First-principles data

δ-MoN in P63mc, Sc substituting for Mo (site 1 of 2), 1 in 16 / vdW-DF3-opt2 / DOS within ~0.4 eV of E_F 0.441 states/eV per atom
PdAgZn2 in P4/mmm, tetragonal, (110)-oriented surface, 8.0 Å slab / r2SCAN (remark: doubtful: it includes the strain energy of another functional's geometry) / surface energy γ 1.19 J m⁻²
Ba2HgAsSb in P21/m, monoclinic, (010)-oriented surface, 9.4 Å slab / r2SCAN / EA 2.83 eV
cesium borohydride, (001)-cut slab, slab thickness of about 14 Å, indexed in the ordered cell, H atoms nearest the surface replaced with F / BLYP / theoretical smallest direct gap 5.369 eV
Y3NbRu4 in P4/mmm, tetragonal, neutral Ru-on-Nb antisite defect, relative to the pure elements, supercell of 32 atoms / BEEF-vdW (remark: doubtful: it includes the strain energy of another functional's geometry) / defect formation enthalpy ΔH_f 2.21 eV
Sn5Ge3O8 in Pmm2, orthorhombic, Pb incorporated on the Sn sublattice (site 4 of 5), 1/10 substitution / r²SCAN+rVV10 / theoretical largest energy gap near the Fermi level 0.426 eV / theoretical energy gap between occupied and unoccupied states 0.426 eV
silicon monotelluride in Cmc21, orthorhombic, two-dimensional structure, 3L / r²SCAN+D3(BJ) / energy of cleavage 0.31 J m⁻²
TaW3S6Se2 in Pmm2, orthorhombic, Cl incorporated on the Se sublattice, 1/4 substitution / LDA / DOS within ~0.4 eV of E_F 0.170 states/eV per atom
TiCoAl in I4mm, tetragonal, neutral Co-site vacancy, relative to the pure elements, supercell of 27 atoms / HSE06 (remark: doubtful: it includes the strain energy of another functional's geometry) / defect formation enthalpy ΔH_f 0.87 eV
UCoGa5 in P4/mmm, tetragonal / mBEEF / DOS within ~0.4 eV of E_F 0.896 states/eV per atom
Sc2AgAl2 in P4/mbm / r2SCAN / unit-cell edge length a 6.727 angstrom / c-axis length 4.334 angstrom
La4YAu5 in P4/mmm / SevenNet-0 (machine-learned potential) / volume per atom 26.3 Å3/atom
Mg2Ga3AlO8 in R3m, rhombohedral, neutral O-site vacancy (next to 1 Al and 3 Ga), relative to the pure elements, supercell of 28 atoms / r2SCAN / defect formation enthalpy ΔH_f 6.26 eV
TiCo2Pt in P4/mmm / HSE06 / B_0 252 GPa
Al4PAsSb2 in Amm2, orthorhombic, Se incorporated on the P sublattice, 1/4 substitution / mBEEF (remark: doubtful: it includes the strain energy of another functional's geometry) / substitutional energy 0.74 eV
Y6PAs5 in C2/m, neutral As vacancy (site 2 of 3), 36-atom cell, from the pure elements / PET-OMat-S (machine-learned potential) / defect formation enthalpy ΔH_f 3.01 eV
Au6CuAl2 in Fmmm, orthorhombic, (010)-oriented surface, 11.2 Å slab / HSEsol / theoretical band gap 0.00 eV
TaNbC2 in P-1, triclinic, neutral Nb-site vacancy (site 1 of 2), cell size N_atoms = 32 / r2SCAN / DOS within ~0.4 eV of E_F 0.297 states/eV per atom
RbNa5As2 in Immm, orthorhombic, neutral Na-site vacancy (2-fold site), cell size N_atoms = 32 / r2SCAN / largest single-site spin moment (m_max) 0.183 Bohr magnetons
BaFe2P2O8 in R-3, rhombohedral / PBEsol / largest single-site spin moment (m_max) 3.490 Bohr magnetons; vs lab value: ordered moment = 5 μB (for Fe, powder neutron diffraction)
tantalum pentoxide in Cmmm, orthorhombic, Mo incorporated on the Ta sublattice, 25% Mo substitution / r²SCAN+SOC / M_tot per cell 0.994 Bohr magnetons / largest single-site spin moment (m_max) 0.840 Bohr magnetons / highest atom-resolved orbital moment m_L in absolute value 0.071 Bohr magnetons
Sc3PdGa2 in P4/mmm, tetragonal / PBEsol / volume per atom 17.9 Å3/atom
sodium nickel oxide in P21/c, monoclinic, (010)-oriented surface, 7.5 Å slab / r2SCAN / surface energy γ 1.21 J m⁻²
Cs2MnF2Cl4 in I4/mmm / HSE06 / magnetic moment per atom 0.33 μB per atom
NiAg2Cu4 in I4mm, tetragonal, (100)-oriented surface, 6.9 Å slab / LDA (remark: doubtful: the cells may differ in a second way, such as a distortion that only some of them made, so their differences needn't come from the stated change) / workfunction 4.65 eV
K4In4As3P in P1, triclinic / r2SCAN (remark: doubtful) / conduction-band effective mass 0.21 m₀
Y8As3Te4Se in R-3m, rhombohedral, neutral Y-site vacancy (next to 3 As and 3 Te), cell size N_atoms = 32 / r²SCAN+SOC / DOS within ~0.4 eV of E_F 0.334 states/eV per atom
Zr2NbTe6 in C2/m, sheet, 2 layers / HSE06+D3(BJ) / DOS within ~0.2 eV of E_F 0.378 states/eV per atom
Ti2TaFe in P4/mmm, tetragonal, neutral C at an interstitial site, cell size N_atoms = 32 / r²SCAN+rVV10 / DOS within ~0.4 eV of E_F 0.688 states/eV per atom
cinnabar-type mercury selenide, Si incorporated on the Hg sublattice, 1/12 substitution / sX-LDA / theoretical largest energy gap near the Fermi level 0.229 eV / theoretical energy gap between occupied and unoccupied states 0.229 eV; vs lab value: undoped HgSe (F-43m): band gap = 0.0 eV (zero-gap material)
EuCrO3, (001)-cut slab, ca. 8 Å thick, outermost oxygen exchanged for sulfur / PBEsol / workfunction 5.61 eV
La8N2P4BiSb in Amm2, orthorhombic / SG4 / DOS within ~0.4 eV of E_F 0.222 states/eV per atom